First-principles data

Within r2SCAN shifted to the HSE06 gap, MgGeAs2 in I-42d is found to have a zero-frequency electronic refractive index of 3.13, an ion-clamped dielectric constant of 9.77, a refractive index at a wavelength of 589 nm of 3.90, a Δn (long-wavelength limit) of 0.071, a birefringence value (Δn) at λ = 589 nm of 0.185 and a photon energy at which the direct absorption coefficient reaches 1 μm⁻¹ of 1.71 eV.
triclinic FeP4O11 (iron(II) ultraphosphate) in P-1 was studied in r2SCAN+U shifted to the HSE06 gap, where its zero-frequency electronic refractive index equals 1.61, its ion-clamped dielectric constant equals 2.59, its refractive index at a wavelength of 589 nm equals 1.62, its Δn (long-wavelength limit) equals 0.018, its birefringence value (Δn) at λ = 589 nm equals 0.019 and its reciprocal dispersive power equals 67.
Within r2SCAN shifted to the HSE06 gap, Dion–Jacobson RbPrNb2O7 in Imma is found to have a zero-frequency electronic refractive index of 2.02, an ion-clamped dielectric constant of 4.06, a refractive index at a wavelength of 589 nm of 2.06, a Δn (long-wavelength limit) of 0.035, a birefringence value (Δn) at λ = 589 nm of 0.025 and a reciprocal dispersive power of 29.
monoclinic AgCrZrS4 in Cm was studied in r2SCAN shifted to the HSE06 gap, where its zero-frequency electronic refractive index equals 3.01, its ion-clamped dielectric constant equals 9.06, its refractive index at a wavelength of 589 nm equals 3.73, its Δn (long-wavelength limit) equals 0.210, its birefringence value (Δn) at λ = 589 nm equals 0.721 and its photon energy at which the direct absorption coefficient reaches 1 μm⁻¹ equals 1.63 eV.
rutile germania in P42/mnm was studied in r2SCAN shifted to the HSE06 gap, where its zero-frequency electronic refractive index equals 1.92, its ion-clamped dielectric constant equals 3.67, its refractive index at a wavelength of 589 nm equals 1.94, its Δn (long-wavelength limit) equals 0.077, its birefringence value (Δn) at λ = 589 nm equals 0.075 and its reciprocal dispersive power equals 51. In the lab, it shows a refractive index of 2.016 (crystalline, 6-coordinated Ge, at 589 nm, mean over crystal directions if anisotropic) and an electronic permittivity of 4.1 (in the basal plane). In the lab, GeO2 (hexagonal, P3121) shows a size of the birefringence of 0.04.
Within r2SCAN shifted to the HSE06 gap, BeCdSi2As4 in I-4 is found to have a zero-frequency electronic refractive index of 3.20, an ion-clamped dielectric constant of 10.2, a refractive index at a wavelength of 589 nm of 3.79, a Δn (long-wavelength limit) of 0.037, a birefringence value (Δn) at λ = 589 nm of 0.167 and a photon energy at which the direct absorption coefficient reaches 1 μm⁻¹ of 2.04 eV.
Within r2SCAN shifted to the HSE06 gap+SOC, cubic Rb2SrPbF6 in Fm-3m is found to have a zero-frequency electronic refractive index of 1.52, an ion-clamped dielectric constant of 2.31, a refractive index at a wavelength of 589 nm of 1.54, a reciprocal dispersive power of 41, a photon energy at which the direct absorption coefficient reaches 1 μm⁻¹ of 5.56 eV and a calculated excess of the optical onset over the energy gap of 0.01 eV.
Within r2SCAN+rVV10 shifted to the HSE06 gap, orthorhombic GdDyS2Br2 in Pmm2 is found to have a zero-frequency electronic refractive index of 2.13, an ion-clamped dielectric constant of 4.54, a refractive index at a wavelength of 589 nm of 2.22, a Δn (long-wavelength limit) of 0.118, a birefringence value (Δn) at λ = 589 nm of 0.156 and a reciprocal dispersive power of 17.
triclinic C23H34O3 in P1 was studied in r2SCAN+rVV10 shifted to the HSE06 gap, where its zero-frequency electronic refractive index equals 1.66, its ion-clamped dielectric constant equals 2.74, its refractive index at a wavelength of 589 nm equals 1.68, its Δn (long-wavelength limit) equals 0.106, its birefringence value (Δn) at λ = 589 nm equals 0.119 and its reciprocal dispersive power equals 44.
Within r2SCAN shifted to the HSE06 gap, monoclinic KSbO2 in C2/c is found to have a zero-frequency electronic refractive index of 1.91, an ion-clamped dielectric constant of 3.67, a refractive index at a wavelength of 589 nm of 1.98, a Δn (long-wavelength limit) of 0.173, a birefringence value (Δn) at λ = 589 nm of 0.196 and a reciprocal dispersive power of 19.
monoclinic KTmSiS4 in P21 was studied in r2SCAN shifted to the HSE06 gap, where its zero-frequency electronic refractive index equals 2.13, its ion-clamped dielectric constant equals 4.52, its refractive index at a wavelength of 589 nm equals 2.20, its Δn (long-wavelength limit) equals 0.087, its birefringence value (Δn) at λ = 589 nm equals 0.103 and its reciprocal dispersive power equals 22.
Sn7GeO16 in Immm was studied in r2SCAN shifted to the HSE06 gap, where its zero-frequency electronic refractive index equals 1.94, its ion-clamped dielectric constant equals 3.76, its refractive index at a wavelength of 589 nm equals 1.98, its Δn (long-wavelength limit) equals 0.080, its birefringence value (Δn) at λ = 589 nm equals 0.075 and its reciprocal dispersive power equals 31.
triclinic CsNaSiS3 in P-1 was studied in r2SCAN+rVV10 shifted to the HSE06 gap, where its zero-frequency electronic refractive index equals 1.94, its ion-clamped dielectric constant equals 3.76, its refractive index at a wavelength of 589 nm equals 1.99, its Δn (long-wavelength limit) equals 0.094, its birefringence value (Δn) at λ = 589 nm equals 0.108 and its reciprocal dispersive power equals 25.
trigonal CsKPdF6 in P3m1 was studied in r2SCAN shifted to the HSE06 gap, where its zero-frequency electronic refractive index equals 1.61, its ion-clamped dielectric constant equals 2.60, its refractive index at a wavelength of 589 nm equals 1.64, its Δn (long-wavelength limit) equals 0.026, its birefringence value (Δn) at λ = 589 nm equals 0.028 and its reciprocal dispersive power equals 36.
Within r2SCAN shifted to the HSE06 gap, orthorhombic LaGaO3 (lanthanum gallate) in Imma is found to have a zero-frequency electronic refractive index of 2.07, an ion-clamped dielectric constant of 4.28, a refractive index at a wavelength of 589 nm of 2.11, a Δn (long-wavelength limit) of 0.042, a birefringence value (Δn) at λ = 589 nm of 0.045 and a reciprocal dispersive power of 42.
Within r2SCAN+rVV10 shifted to the HSE06 gap, KHg2(SO3)Cl3 in Cmc21 is found to have a zero-frequency electronic refractive index of 1.90, an ion-clamped dielectric constant of 3.59, a refractive index at a wavelength of 589 nm of 1.95, a Δn (long-wavelength limit) of 0.206, a birefringence value (Δn) at λ = 589 nm of 0.248 and a reciprocal dispersive power of 24.
Within r2SCAN+rVV10 shifted to the HSE06 gap, monoclinic Cs3DyEr2Se6 in C2/m is found to have a zero-frequency electronic refractive index of 2.28, an ion-clamped dielectric constant of 5.21, a refractive index at a wavelength of 589 nm of 2.42, a Δn (long-wavelength limit) of 0.064, a birefringence value (Δn) at λ = 589 nm of 0.090 and a reciprocal dispersive power of 11.
trigonal HgMnSe2 in P3m1 was studied in r2SCAN+rVV10 shifted to the HSE06 gap, where its zero-frequency electronic refractive index equals 5.34, its ion-clamped dielectric constant equals 28.5, its refractive index at a wavelength of 589 nm equals 3.12, its Δn (long-wavelength limit) equals 0.550, its birefringence value (Δn) at λ = 589 nm equals 0.816 and its photon energy at which the direct absorption coefficient reaches 1 μm⁻¹ equals 0.52 eV.
trigonal FrK2Yb(PO4)2 in P-3m1 was studied in r2SCAN shifted to the HSE06 gap, where its zero-frequency electronic refractive index equals 1.60, its ion-clamped dielectric constant equals 2.56, its refractive index at a wavelength of 589 nm equals 1.61, its Δn (long-wavelength limit) equals 0.001, its birefringence value (Δn) at λ = 589 nm equals 0.000 and its reciprocal dispersive power equals 60.
Within r2SCAN+rVV10 shifted to the HSE06 gap, tetragonal Au2TlP in I-42d is found to have a zero-frequency electronic refractive index of 4.36, an ion-clamped dielectric constant of 19.0, a refractive index at a wavelength of 589 nm of 4.06, a Δn (long-wavelength limit) of 0.589, a birefringence value (Δn) at λ = 589 nm of 1.187 and a photon energy at which the direct absorption coefficient reaches 1 μm⁻¹ of 1.04 eV.
Within r2SCAN shifted to the HSE06 gap, LaAuO in R-3m is found to have a zero-frequency electronic refractive index of 3.20, an ion-clamped dielectric constant of 10.2, a refractive index at a wavelength of 589 nm of 3.78, a Δn (long-wavelength limit) of 0.067, a birefringence value (Δn) at λ = 589 nm of 0.508 and a photon energy at which the direct absorption coefficient reaches 1 μm⁻¹ of 1.74 eV.
Within r2SCAN+U shifted to the HSE06 gap, monoclinic Na2WMoO6 in P21/c is found to have a zero-frequency electronic refractive index of 2.81, an ion-clamped dielectric constant of 7.91, a refractive index at a wavelength of 589 nm of 2.77, a Δn (long-wavelength limit) of 0.286, a birefringence value (Δn) at λ = 589 nm of 0.908 and a photon energy at which the direct absorption coefficient reaches 1 μm⁻¹ of 1.08 eV.
trigonal NaNd(SO4)2·H2O in P3121 was studied in r2SCAN shifted to the HSE06 gap, where its zero-frequency electronic refractive index equals 1.60, its ion-clamped dielectric constant equals 2.57, its refractive index at a wavelength of 589 nm equals 1.62, its Δn (long-wavelength limit) equals 0.035, its birefringence value (Δn) at λ = 589 nm equals 0.037 and its reciprocal dispersive power equals 74. In the lab, it shows a refractive index of 1.578 (at 589 nm, middle principal value).
Na2PaU2Se6 in C2/m was studied in r2SCAN+rVV10 shifted to the HSE06 gap, where its zero-frequency electronic refractive index equals 3.13, its ion-clamped dielectric constant equals 9.82, its refractive index at a wavelength of 589 nm equals 2.11, its Δn (long-wavelength limit) equals 1.105, its birefringence value (Δn) at λ = 589 nm equals 0.370 and its photon energy at which the direct absorption coefficient reaches 1 μm⁻¹ equals 0.85 eV.